DFT results

Compound & Space group & System & experiment & Functional & Remark & ω$_{max}$(Γ) [cm⁻¹] \\
\hline
CsNaPH & P3m1 & at 2 GPa & - & r²SCAN & without LO-TO splitting & 2260 \\
Ta$_{8}$Ge$_{3}$C & P422 & - & - & HSE & without LO-TO splitting & 344 \\
ordered Mg$_{0.8}$Zn$_{0.2}$S & I$\bar{4}$m2 & - & - & GGA-PBEsol & without LO-TO splitting & 416 \\
tetradymite-type Bi$_{2}$Te$_{2}$Se & R$\bar{3}$m & sheared by +5.4% between the [11$\bar{2}$0] and [1$\bar{1}$00] axes & unstrained Bi2Te2Se (ordered tetradymite, quintuple layers Te-Bi-Se-Bi-Te, R-3m): highest zone-centre phonon 154.6 cm⁻¹ (single crystal, 10 K, Raman scattering) & r²SCAN+D3(BJ) & without LO-TO splitting & 155 \\
wurtzite ZnS & P6$_{3}$mc & sheared by +4.5% between the [1$\bar{1}$00] and [0001] axes & unstrained ZnS (F-43m): highest zone-centre phonon 277.5 cm⁻¹ (16 K, Raman scattering) & LDA & without LO-TO splitting & 350 \\
2H-CrS2 & P63/mmc & +1.8% shear strain between [11-20] and [0001] & - & LDA & without LO-TO splitting & 533 \\
ScAl3N4 & Amm2 & at 5 GPa & - & r²SCAN & without LO-TO splitting & 762 \\
Cd$_{2}$Hg$_{2}$SeTe$_{3}$ & Fmm2 & - & - & GGA-PBEsol & without LO-TO splitting & 175 \\
Zn$_{4}$Cd$_{2}$MgO$_{7}$ & Cm & under biaxial strain of +1% in the (001) plane, other dimensions fixed & - & GGA-PBEsol & without LO-TO splitting & 518 \\
CaRbCsF$_{4}$ & I4mm & - & - & r²SCAN & without LO-TO splitting & 415 \\
In$_{2}$Al$_{3}$AsBi$_{4}$ & R3m & at the lattice parameters of In$_{2}$Al$_{3}$AsSb$_{4}$ & - & PET-OMAD-S (machine-learned potential) & without LO-TO splitting & 316 \\
Sc$_{4}$ZnP$_{4}$S & R3m & - & - & MACE-MPA-0 (machine-learned potential) & without LO-TO splitting & 348 \\